DFT results

We ran DFT (PBE) on ordered Al$_{0.75}$In$_{0.25}$N (space group Amm2, no. 38) (Imm2 order) and found that its enthalpy of formation is -0.9 eV per atom.

When Mn$_2$BO$_4$ (space group P2$_1$/c, no. 14) is calculated with PBE+U, the enthalpy of formation is -2.4 eV per atom.

When cinnabar-phase mercury(II) selenide is calculated with DFT-LDA (remark: doubtful), the near-Fermi-level density of states (DOS, window half-width ≈ 0.2 eV) is 0.446 states/eV per atom.

We ran optB88-vdW on PdSe2 (space group Pa-3) and found that its near-Fermi-level density of states (DOS, window half-width ≈ 0.4 eV) is 0.589 states/eV per atom.

When a sheet of HfZrSn2Te8 is calculated with DFT (PBEsol), the electron work function is 5.0 eV.

When Na$_3$AlP$_2$ (space group C2/c, no. 15) (-3% biaxial strain in the (001) plane) is calculated with HSE06@PBE, the calculated minimum vertical band gap is 2.624 eV.

When BaMnO$_2$ (space group R$\bar{3}$m, no. 166) is calculated with PET-OMat-S (machine-learned potential) (remark: without LO-TO splitting), the ω$_{max}$(Γ) is 415 cm-1.

When ordered Ge$_{0.25}$Si$_{0.75}$ (space group R3m, no. 160) (at 2 GPa) is calculated with GFN1-xTB (tight binding) (remark: without LO-TO splitting), the ω$_{max}$(Γ) is 462 cm-1. In the lab, Ge0.25Si0.75 (diamond-type random alloy, Fd-3m) shows a highest zone-centre phonon of 502 cm⁻¹ (film, 300 K, Raman scattering).